DFT results

r2SCAN predicts that Pb2Al2O5 [Pbam] has a computed minimum direct band gap of 1.94 eV.
HSE06 gives Ca2SeS [R-3m] a computed minimum direct band gap of 3.95 eV and a computed electronic band gap E_g with SOC included of 2.93 eV.
HSE06 gives magnesium aluminum oxide (MgAl2O4) [Cmm2] a computed minimum direct band gap of 6.77 eV, a ρ of 3.58 g/cm³ and a ΔE vs. competing phases of 23 meV atom⁻¹. Experimentally, MgAl2O4 (spinel, Fd-3m) has a density of 3.6 g/cm³ (298 K).
HSE06 gives potassium sodium indium antimonide (K2NaInSb2) [Ibam] a computed minimum direct band gap of 1.21 eV.
HSE06 predicts that NaBaMnAlS4 [I-4] has a computed minimum direct band gap of 3.40 eV, a computed electronic band gap E_g with SOC included of 3.40 eV, a ρ of 3.20 g/cm³ and a ΔE vs. competing phases of 22 meV atom⁻¹.
HSE06 predicts that potassium magnesium chloride (K2MgCl4) [Fd-3m] has a computed minimum direct band gap of 6.45 eV.
r2SCAN gives CuInSi2P4 [I-4] a computed minimum direct band gap of 1.17 eV.
HSE06 predicts that silver tantalum oxide (AgTaO3) [C2/m] has a computed minimum direct band gap of 3.45 eV, a computed electronic band gap E_g with SOC included of 3.40 eV, a ρ of 7.59 g/cm³ and a ΔE vs. competing phases of -20 meV atom⁻¹. As measured, AgTaO3 (perovskite type) has a density of 9.244 g/cm³ (X-ray cell volume).
r²SCANh predicts that BN [F-43m] has a computed minimum direct band gap of 10.50 eV, a ρ of 3.53 g/cm³ and a ΔE vs. competing phases of 51 meV atom⁻¹. Experimentally, it has a density of 3.49 g/cm³ (zincblende, ceramic, sintered compact). Experimentally, BN (hexagonal (h-BN), P63/mmc) has a smallest direct gap of 6.4 eV (film, 300 K, photocurrent spectroscopy).
r²SCAN+U predicts that Cs2Ba2Mn3TeO12 [P-3m1] has a computed minimum direct band gap of 2.96 eV.
HSE06 gives calcium lanthanum nickel oxide (Ca2La2NiO7) [C2] a computed minimum direct band gap of 3.16 eV and a computed electronic band gap E_g with SOC included of 2.98 eV.
HSE06 predicts that calcite-type GaBO3 has a computed minimum direct band gap of 6.25 eV, a computed electronic band gap E_g with SOC included of 6.24 eV, a ρ of 4.98 g/cm³ and a ΔE vs. competing phases of -8 meV atom⁻¹.
HSE06+D3 predicts that BAs [P63mc] has a computed minimum direct band gap of 3.52 eV, a computed electronic band gap E_g with SOC included of 1.79 eV, a ρ of 5.41 g/cm³ and a ΔE vs. competing phases of -16 meV atom⁻¹. Experimentally, BAs (F-43m) has a density of 5.22 g/cm³. Experimentally, BAs (zinc blende, F-43m) has a smallest direct gap of 4.12 eV (300 K, spectroscopic ellipsometry). Experimentally, BAs (zincblende, F-43m) has a band gap of 1.83 eV (single crystal, UV-Vis transmission).
HSE06 predicts that nickel manganese oxide (Ni3MnO6) [R3] has a computed minimum direct band gap of 2.50 eV, a ρ of 5.90 g/cm³ and a ΔE vs. competing phases of 82 meV atom⁻¹.
HSE06 gives intermetallic Th2NiPtSn2 [P-4m2] a computed minimum direct band gap of 0.62 eV and a computed electronic band gap E_g with SOC included of 0.29 eV.
HSE06 predicts that zinc sulfide (ZnS) [Pa-3] has a computed minimum direct band gap of 2.35 eV. Experiment gives ZnS (sphalerite, F-43m) a band gap of 3.54 eV (298 K).
r²SCAN+rVV10 gives K3Sc3Te2Se4 [P-3m1] a computed minimum direct band gap of 0.93 eV.
r²SCAN+U+rVV10 predicts that Fe(SO4)(OH) [P-1] has a computed minimum direct band gap of 2.72 eV.
r2SCAN gives lithium tantalum oxide (LiTaO2) [R3m] a computed minimum direct band gap of 1.16 eV.
HSE06 predicts that sodium aluminum oxide (NaAlO2) [Cc] has a computed minimum direct band gap of 4.74 eV, a ρ of 2.79 g/cm³ and a ΔE vs. competing phases of 75 meV atom⁻¹. As measured, NaAlO2 (β, Pna21) has a density of 2.74 g/cm³.
HSE06 predicts that cerium gallium oxide (CeGaO3) [Pnma] has a computed minimum direct band gap of 3.38 eV.
HSE06 gives thallium yttrium scandium telluride (Tl2YScTe4) [R-3m] a computed minimum direct band gap of 1.17 eV and a computed electronic band gap E_g with SOC included of 0.58 eV.
r²SCAN+U predicts that Mn8Sb16O33 [P1] has a computed minimum direct band gap of 1.81 eV.
HSE06 gives Cs3Li2GeAsP2 [Cmcm] a computed minimum direct band gap of 1.63 eV and a computed electronic band gap E_g with SOC included of 1.58 eV.